{"compound": "Ti₂NbZn (100)", "space_group": "I4/mmm, No. 139", "system": "3.9 Å film", "method": "HSE06 hybrid DFT", "computed VBM–CBM gap [eV]": 0.0}
{"compound": "BaSr₂Zn (110)", "space_group": "P4/mmm, No. 123", "system": "11.2 Å film", "method": "HSE06 hybrid DFT", "workfunction [eV]": 2.5}
{"compound": "Mg₂SnGeN₄", "space_group": "Pmn2₁, No. 31", "method": "r2SCAN meta-GGA", "computed maximum bandgap in the neighbourhood of the Fermi energy [eV]": 1.944, "computed energy gap between occupied and unoccupied states [eV]": 1.944}
{"compound": "Cu₂InSeS₂ (010)", "space_group": "Cc, No. 9", "system": "17.4 Å film", "method": "HSE06 hybrid DFT", "computed VBM–CBM gap [eV]": 0.0}
{"compound": "Sc₃NiZn₂ (010)", "space_group": "Cmmm, No. 65", "system": "20.6 Å film", "method": "MS-PBEl", "density of states within about 0.2 eV of the Fermi energy [states/eV per atom]": 0.765}
{"compound": "BaZrN₂", "space_group": "I4̄2d, No. 122", "method": "DSH", "computed maximum bandgap in the neighbourhood of the Fermi energy [eV]": 3.362, "computed energy gap between occupied and unoccupied states [eV]": 3.362, "observed": "BaZrN2 (P4/nmm): band gap = 1.97 eV (polycrystal, optical absorption edge)"}
{"compound": "IrPTe", "space_group": "P2₁3, No. 198", "system": "neutral Ir vacancy, 24-atom cell, from the pure elements", "method": "OFR2", "formation enthalpy [eV]": 4.2}
{"compound": "NbAu₂ (112̄0)", "space_group": "P6/mmm, No. 191", "system": "4.6 Å film", "method": "rev-vdW-DF2", "remark": "doubtful: it includes the strain energy of another functional's geometry", "surface energy per unit area [J m⁻²]": 1.7}
{"compound": "YNiGa", "space_group": "Pnma, No. 62", "system": "neutral Ni antisite on the Y site, 24-atom cell", "method": "HSE06 hybrid DFT", "density of states within about 0.4 eV of the Fermi energy [states/eV per atom]": 0.483}
{"compound": "La₄In₂O", "space_group": "I4/mmm, No. 139", "method": "r2SCAN+D3(BJ)", "E_form [eV/atom]": -1.3}
{"compound": "BiInSe₃ (010)", "space_group": "Pnma, No. 62", "system": "6.1 Å film", "method": "r2SCAN meta-GGA", "electron affinity [eV]": 3.9}
{"compound": "PtPd₄Bi", "system": "(010) slab, about 8 Å thick (on the ordered crystal's own axes), with Ni for the outermost Pd", "method": "r2SCAN meta-GGA", "magnetization M [Bohr magnetons per atom]": 0.3}
{"compound": "SrBiO₃", "space_group": "C2/c, No. 15", "system": "Pb dopant on a Bi site (site 2 of 2), 1 in 8", "method": "PET-OMat-S (machine-learned potential)", "substitutional energy [eV]": 0.7}
{"compound": "WRh₅", "space_group": "Amm2, No. 38", "method": "r2SCAN meta-GGA", "computed VBM–CBM gap [eV]": 0.0}
{"compound": "ZrTa5Mo6", "space_group": "C2/m", "system": "neutral Ta vacancy (site 2 of 3), 24-atom cell", "method": "r2SCAN meta-GGA", "density of states within about 0.4 eV of the Fermi energy [states/eV per atom]": 0.928}
{"compound": "scheelite-type LiBiF₄", "system": "O dopant on a F site, 1 in 16", "method": "r2SCAN meta-GGA", "total spin moment per cell [μ_B]": 1, "highest spin magnetic moment among all atomic sites [μ_B]": 0.419}